Experimentally, La2O3 (P-3m1) has a = 3.938, c = 6.128 Å (hexagonal A-type) and a density of 6.51 g/cm³ (approximate). lanthana in P-3m1 was studied in DFT-LDA, where its a-axis length equals 3.887 Å, its c lattice constant equals 5.955 Å, its theoretical density equals 6.944 g/cm^3, its mean nearest-neighbour distance equals 2.404 Å and its minimum atomic pair distance r_min equals 2.337 Å.
Within SevenNet-l3i5 (machine-learned potential), a neutral Te-on-W antisite defect (next to 6 S) in W2S3Te in P3m1 (24-atom supercell, elemental reference states) (remark: doubtful: it includes the strain energy of another functional's geometry) is found to have a formation enthalpy of 5.33 eV.
Within DFT (PBE), the (001) surface of pyrite-type CdS2 in Pa-3 (15.7 Å film) is found to have a VBM depth below vacuum of 4.92 eV.
A neutral vacancy on the Ta sublattice in TiTaRu2 in P4/mmm (32-atom supercell, elemental reference states) was studied in PET-OMAD-S (machine-learned potential), where its formation enthalpy equals 1.14 eV.
I substituting for S in NbWSSe3 in P3m1 (1 in 4) was studied in TPSS, where its DOS near E_F (about ±0.4 eV) equals 0.357 states/eV per atom.
Within DFT (PBEsol), the neutral H interstitial in InAl2Sb3 in I-4m2 (30-atom supercell) is found to have a net magnetic moment of the simulation cell (spin only) of 0.935 Bohr magnetons and a largest single-site spin moment (m_max) of 0.130 Bohr magnetons.
A (11-20) slab of Al4P2AsSb in R3m (8.0 Å slab) was studied in r2SCAN+rVV10, where its calculated min. direct gap equals 1.508 eV.
Within DFT-LDA, a neutral vacancy on the Si sublattice (next to 1 Ge and 3 Si) in Ge5Si7 in R3 (24-atom supercell) (remark: doubtful: the moment doesn't fit the electron count, so bands are partly filled on this k-mesh) is found to have a net magnetic moment of the simulation cell (spin only) of 0.584 Bohr magnetons and a largest single-site spin moment (m_max) of 0.061 Bohr magnetons.
A (110) slab of β-lithium aluminide (11.2 Å slab) was studied in DFT (PBEsol), where its DOS near E_F (about ±0.2 eV) equals 0.239 states/eV per atom.
Within r2SCAN meta-GGA, neutral interstitial Sn in AuCu3-type YSn3 (32-atom supercell, Y-rich conditions) is found to have a formation enthalpy of 3.78 eV.
A (100) slab of Pb3SSeTe in I4mm (6.5 Å slab) was studied in DFT (PBE), where its VBM depth below vacuum equals 4.38 eV.
A Sc-for-Ti substitution in HfTiN2 in P4/mmm (1/8 substitution) was studied in optB88-vdW, where its DOS near E_F (about ±0.4 eV) equals 0.378 states/eV per atom.
Within DFT (PBEsol), a (100) slab of CoNi6 in C2/m (5.0 Å slab) is found to have a DOS near E_F (about ±0.2 eV) of 1.516 states/eV per atom, a spin polarization around the Fermi energy of -76.37 % and a largest single-site spin moment (m_max) of 1.725 Bohr magnetons.
Within PET-OMAD-S (machine-learned potential), Au3CuSn4 in C2/m is found to have a shear modulus (VRH average) of 25.26 GPa, a modulus of elasticity (Hill average) of 68.95 GPa, a Poisson's ratio (Hill) of 0.365, a polycrystalline P-wave velocity of 3.295 km/s, an aggregate shear-wave velocity V_S of 1.520 km/s and a Debye temperature derived from elastic moduli of 183.5 K.
The (100) surface of TiTaSi2 in Immm (5.4 Å film) was studied in DFT-LDA (remark: doubtful), where its DOS near E_F (about ±0.2 eV) equals 0.859 states/eV per atom.
Within DFT (PBE), a (11-20) slab of h-tungsten(VI) oxide in P6/mmm (12.3 Å slab) (remark: doubtful: it includes the strain energy of another functional's geometry) is found to have a surface energy of 1.22 J m⁻².
Within PET-OMat-S (machine-learned potential), a neutral As vacancy (next to 4 Ga) in Ga3Al2P2As3 in Cm (30-atom cell, from the pure elements) is found to have a formation enthalpy of 2.86 eV.
Within DFT-LDA, Cu2MnNiAs2 in P2_1/m is found to have a DOS near E_F (about ±0.4 eV) of 0.531 states/eV per atom, a spin polarization around the Fermi energy of 2.76 % and a largest single-site spin moment (m_max) of 3.216 Bohr magnetons.
Within DFT (PBE), a S-for-N substitution in CsLaNF in R3m (1/7 substitution) (remark: doubtful) is found to have a net magnetic moment of the simulation cell (spin only) of 0.475 Bohr magnetons and a largest single-site spin moment (m_max) of 0.011 Bohr magnetons.
Within DFT (PBEsol), a (100) slab of monoclinic cobalt monogermanide in C2/m (11.4 Å slab) is found to have a vacuum work function of 4.57 eV.
In the lab, bulk Si3N4 (cubic spinel, Fd-3m) shows a band gap of 4.8 eV (powder, soft X-ray absorption and emission spectroscopy). The (0001) surface of beta-Si3N4 in P63/m (4.4 Å film) was studied in DFT-LDA, where its calculated min. direct gap equals 1.327 eV.
Within vdW-DF-cx, a (010) slab of TiGeSi in Fdd2 (4.3 Å slab) is found to have a DOS near E_F (about ±0.2 eV) of 0.745 states/eV per atom.
PdPt5Ge3 in Amm2 was studied in DFT (PBEsol), where its incompressibility equals 209 GPa.
Within DFT (PBEsol), Mg2H4MoWO10 in P1 is found to have an average distance from W to its 4 nearest neighbors of 1.790 Å.
Within r2SCAN meta-GGA, magnesium plumbide in P-3m1 is found to have a DOS near E_F (about ±0.2 eV) of 0.300 states/eV per atom and an average Fermi velocity of 11.18 10⁵ m/s.
Within HSEsol, a sheet of CrOCl is found to have a largest single-site spin moment (m_max) of 2.457 Bohr magnetons.
WMoN2 in P3m1 was studied in DFT-LDA, where its DOS near E_F (about ±0.4 eV) equals 0.397 states/eV per atom.
A (11-20) slab of silver bismuth disulfide in R-3m (4.0 Å slab) was studied in DFT (PBE), where its VBM depth below vacuum equals 4.81 eV.
Within DFT (PBE), ZrMoN2 in P-6m2 is found to have a DOS near E_F (about ±0.2 eV) of 0.509 states/eV per atom and an average Fermi velocity of 2.700 10⁵ m/s.
Experimentally, GaSe (P-6m2) has an ionisation energy of 5.4 eV (ultraviolet photoemission in ultrahigh vacuum). Within HSE06@PBE, a sheet of GaSe in P-6m2 (4 layers) is found to have a VBM depth below vacuum of 5.54 eV.
A Sb-for-S substitution (next to 3 Hg and 1 Zn) in MgHgZn2S4 in P3m1 (1/16 substitution) was studied in mBJ (remark: doubtful: the moment doesn't fit the electron count, so bands are partly filled on this k-mesh), where its calculated width of the largest electronic gap close to E_F equals 0.923 eV and its calculated electronic gap between occupied and empty levels equals 0.000 eV.
Within PET-OMAD-S (machine-learned potential), a (100) slab of CsCNS in Pnma (8.2 Å slab) is found to have a surface energy of 0.09 J m⁻².